Crystal; Symmetry; Case; observed; Functional; Remark; Result
MgGeSe2; R-3m; -; -; GGA-PBEsol; -; cell volume per atom 21.2 Å3/atom
orthorhombic tin(II) sulfide; Pnma; under biaxial strain of -1.5% in the (001) plane; -; GGA-PBEsol; -; "E_strain 1.940 meV per atom; ⟨σ_∥⟩ (tension positive) -0.879 GPa"
Mg3AuN; Pm-3m; -; -; r²SCAN; -; cell volume per atom 15.1 Å3/atom
ZnCs2Cl2Br2; I4/mmm; with the lattice vectors of Cs2CdCl2Br2; -; WC; -; calculated energy gap 2.93 eV
PbZnSb2; I-42d; -; -; SevenNet-l3i5 (machine-learned potential); -; "C11 43.21 GPa; C12 31.01 GPa; C13 34.74 GPa; C33 49.92 GPa; C44 12.07 GPa; highest phonon frequency at q = 0 for the cell used in the calculation 175.2 cm⁻¹"
Kr; P63/mmc; at 1 GPa; Kr (solid) at ambient pressure: band gap = 11.6 eV (between occupied and unoccupied single-particle bands); ωB97X; -; calculated energy gap 13.04 eV
In3Ni2; P-3m1; -; -; r²SCAN; -; lowest zone-centre optic mode frequency (negative when imaginary) 112.2 cm⁻¹
FeRuZrSc; F-43m; under biaxial strain of -0.75% in the (001) plane; -; HSE06; -; lowest zone-centre optic mode frequency (negative when imaginary) 202.8 cm⁻¹
ZnSiO3; Amm2; -; ZnSiO3 (C2/c): volume = 11.05 Å³/atom (diffraction); rigid-ion Morse (force field); -; cell volume per atom 12.7 Å3/atom
ZnBa2Te2F2; P-4m2; +3.38% shear deformation between [001] and [100]; -; HSE06; -; calculated direct band gap 2.397 eV
AlIn3N3Sb; P3m1; -; -; r²SCAN; -; lowest zone-centre optic mode frequency (negative when imaginary) 44.57 cm⁻¹
CuPdAsO; P4/nmm; -; -; GGA-PBEsol; -; "C33 105.2 GPa; C44 7.39 GPa; ν (Hill average) 0.423; polycrystalline longitudinal sound velocity 4.217 km s⁻¹; transverse elastic wave velocity in the polycrystal 1.542 km s⁻¹; Debye temperature from elastic constants 206.0 K"
AgBS2; C2/m; -; -; PET-MAD-S 1.6 (machine-learned potential); -; "Voigt–Reuss–Hill shear modulus 19.90 GPa; E_Hill 52.88 GPa; ν (Hill average) 0.328; polycrystalline longitudinal sound velocity 4.342 km s⁻¹; transverse elastic wave velocity in the polycrystal 2.195 km s⁻¹; Debye temperature from elastic constants 277.6 K"
SnPbS4; P3m1; 2 + 2 superlattice; -; r2SCAN+D3(BJ); -; cell volume per atom 23.7 Å3/atom
MgZnTe2; P-4m2; -1.5% biaxial strain in the (001) plane; -; r2SCAN+D4; -; cell volume per atom 30.3 Å3/atom
SnMoO4; P2_13; under biaxial strain of +3% in the (001) plane; -; HSE06; -; calculated energy gap 4.00 eV
MoMgSrBaO6; F-43m; -; -; LDA; -; cell volume per atom 12.4 Å3/atom
BaLiP; P-6m2; -; -; LDA; -; calculated energy gap 0.64 eV
AgLiHgSiS4; I-4; on the lattice of AgLiHgSiSe4; -; r²SCAN; -; calculated direct band gap 1.233 eV
TaZr2Si6; C222; -; -; PET-OMat-S (machine-learned potential); -; formation energy -0.49 eV per atom
CoIrZrMg; F-43m; under biaxial strain of -1.5% in the (110) plane; -; TPSS; -; "density of electronic states g(E) within roughly 0.2 eV on either side of the Fermi level 0.321 states/eV per atom; mean carrier speed at the Fermi energy 3.355 10⁵ m/s"
TaNbCu3Al3; P4mm; +1.5% biaxial strain in the (001) plane; -; GGA-PBEsol; -; calculated energy gap 0.00 eV
GeSi2; P-3m1; at a pressure of 1.5 GPa; -; r²SCAN; -; "lowest zone-centre optic mode frequency (negative when imaginary) 79.25 cm⁻¹; Tr(κ_L)/3 at 300 K 83.41 W/m·K; κ_L (⊥ c, 300 K) 90.28 W/m·K; c-axis component of the lattice thermal conductivity tensor at 300 K 69.66 W/m·K; κ_l,avg (300 K, no isotope scattering) 96.77 W/m·K"
antiperovskite InSc3N; Pm-3m; -3% uniaxial deformation along [111], cell otherwise fixed; -; r²SCAN; without LO-TO splitting; highest phonon wavenumber at q = 0 (without LO–TO splitting) 505 cm⁻¹